Compound, Symmetry, Case, observed, Theory, Remark, Result
Mg3PdZn, -, "(110)-oriented slab, thickness ≈ 9 Å, indices referred to the ordered cell, Cd substituted for the outermost Mg", -, hybrid DFT (HSE06), -, density of states within about 0.2 eV of the Fermi energy 0.373 states/eV per atom
Sr3InAlSi2, Imm2, "(010) surface, 11.9 Å film", -, PET-OMAD-S (machine-learned potential), -, surface energy per unit area 0.72 J/m2
hexagonal LaH3O3, P63/m, "neutral H vacancy, 28-atom cell, from the pure elements", -, hybrid DFT (HSE06), doubtful: it includes the strain energy of another functional's geometry, ΔE_f 2.82 eV
(110) cubic MgZrNi2 surface, Fm-3m, d_slab = 6.6 Å, -, DFT (r2SCAN), -, avg. NN distance r_NN 2.589 Å; vertical distance between the film's topmost and bottommost nuclei 4.704 Å; shortest interatomic distance d_min 2.526 Å
(11-20) rhombohedral Sc4Pt2AuAg surface, R-3m, d_slab = 11.7 Å, -, DFT (r2SCAN), -, density of states within about 0.2 eV of the Fermi energy 0.704 states/eV per atom
orthorhombic disilicon dinitride oxide, Cmc21, "Pd replacing Si, 1 in every 24 substituted", -, DSH, doubtful, calculated widest DOS gap near the Fermi level E_F 3.413 eV
(100) tetragonal Co4Zn surface, I4/m, d_slab = 8.3 Å, -, DFT-PBEsol, -, surface energy per unit area 2.54 J/m2
CDW phase of 1T-titanium(IV) selenide, -, "2D sheet, 1 layer thick", -, MS1, -, IP 5.37 eV
(100) tetragonal Pd2CuAl surface, I4/mmm, d_slab = 8.0 Å, -, hybrid DFT (HSE06), doubtful: it includes the strain energy of another functional's geometry, surface energy per unit area 1.59 J/m2
orthorhombic La2TaN3O, Immm, "neutral N monovacancy (next to 2 Ta), pure-element reservoirs, 35-atom supercell", -, DFT (r2SCAN), -, ΔE_f 2.64 eV
InGa4AsSb4, Imm2, -, -, PET-MAD-S 1.6 (machine-learned potential), -, G_VRH 29.45 GPa; Young's modulus E in the Hill approximation 73.75 GPa; ν_VRH 0.252; empirical-model Hv 4.448 GPa; longitudinal sound velocity v_l (polycrystalline) 4.011 km/s; polycrystalline shear wave velocity 2.310 km/s
tetragonal Fe3Pt, I4/mmm, -, Fe3Pt (Pm-3m): volume = 12.97 Å³/atom (diffraction), DFT-PBEsol, -, volume 12.4 Å^3/atom
(100) orthorhombic BaNiO2 surface, Cmcm, d_slab = 11.3 Å, -, PBEsol+U, doubtful: it includes the strain energy of another functional's geometry, surface energy per unit area 1.35 J/m2
(010) orthorhombic ZrCuGa surface, Pnma, d_slab = 6.2 Å, -, GAM, -, work function 4.16 eV
monoclinic TaHf2S4TeSe, Cm, -, -, PET-OMat-S (machine-learned potential), doubtful: it includes the strain energy of another functional's geometry, "energy of mixing ΔE_mix (reference states: TaHf2S4Se2 and TaHf2S4Te2, both in space group Cm) 0.396 meV per atom"
orthorhombic Ir5Al6, Immm, -, -, DFT-PBEsol, -, formation energy -0.87 eV per atom
monoclinic Ga6Al9As2P10Sb3, C2, intermediate pair, -, GFN1-xTB (tight binding), -, binding energy E_b of the defect pair (negative for attraction) 0.142 eV
trigonal TaWSSe3, P-3m1, "I replacing Se (site 2 of 3), 1 in every 18 substituted", -, rVV10, -, density of states within about 0.4 eV of the Fermi energy 0.345 states/eV per atom
orthorhombic Au3In5Sn, Imm2, -, -, DFT (r2SCAN), -, unit cell dimension a 4.651 Å; unit-cell edge length b 13.97 Å; length of lattice vector c 6.639 Å; mass density 9.883 g/cc; avg. NN distance r_NN 2.846 Å; shortest interatomic distance d_min 2.836 Å
rhombohedral Cs3Ag3AsP, R3m, -, -, mTASK, -, average electron effective mass 0.45 mₑ
monoclinic lead metastannate, C2/c, "neutral Sn monovacancy (site 1 of 2), 40-atom simulation cell", "undoped PbSnO3 (Fd-3m): band gap = 2.8 eV (powder, UV-vis diffuse reflectance)", hybrid DFT (HSE06), -, calculated widest DOS gap near the Fermi level E_F 1.937 eV; calculated electronic gap between occupied and empty levels 1.937 eV
tetragonal Ag2In5, I4/mmm, "Cd replacing In (site 2 of 3), 1 in every 25 substituted", -, DFT (r2SCAN), -, energy of substitution 0.03 eV
In3GaAs4, Cm, "Pb substituting for Ga (site 1 of 2), 1 in 6", -, SOGGA11, doubtful: it includes the strain energy of another functional's geometry, energy of substitution 0.88 eV
(100) orthorhombic BaCaCdAsBi surface, Cmc21, d_slab = 6.8 Å, -, SG4, doubtful: it includes the strain energy of another functional's geometry, surface energy per unit area 0.71 J/m2
orthorhombic Ag2TeSe4, Pbam, "Ta replacing Te, 1 in every 4 substituted", -, MACE-MPA-0 (machine-learned potential), -, energy of substitution -2.11 eV
monoclinic AgRh5Co6Al4, Cm, -, -, hybrid DFT (HSE06), -, density of states within about 0.4 eV of the Fermi energy 0.217 states/eV per atom; spin polarisation in the vicinity of the Fermi level -11.98 %; largest single-site spin moment (m_max) 2.371 Bohr magnetons
L12 Ni3Sn, Pm-3m, "Zn substituting for Sn, 1 in 8", -, SCAN+rVV10, -, energy of substitution 0.59 eV
hexagonal Tb2Co2I, P63/mmc, -, -, MGGAC, -, density of states within about 0.4 eV of the Fermi energy 1.244 states/eV per atom; spin polarisation in the vicinity of the Fermi level -60.15 %; largest single-site spin moment (m_max) 5.824 Bohr magnetons
OsSi, Pm-3m, -, a = 2.963 Å (CsCl type), DFT (r2SCAN), -, unit cell dimension a 2.935 Å
(11-20) trigonal KNaPH surface, P3m1, d_slab = 12.4 Å, -, r²SCAN+D3(BJ)-ATM, -, electron affinity 1.47 eV
rhombohedral Ag2CuAl2, R3m, -, -, EAM (force field), without LO-TO splitting, highest phonon wavenumber at q = 0 (without LO–TO splitting) 283 cm⁻¹
tetragonal Au6In, P4/mmm, "Cd replacing In, 1 in every 4 substituted", -, DFT (r2SCAN), "doubtful: the k-mesh, or the interpolation on it, may be too coarse", density of states within about 0.4 eV of the Fermi energy 0.298 states/eV per atom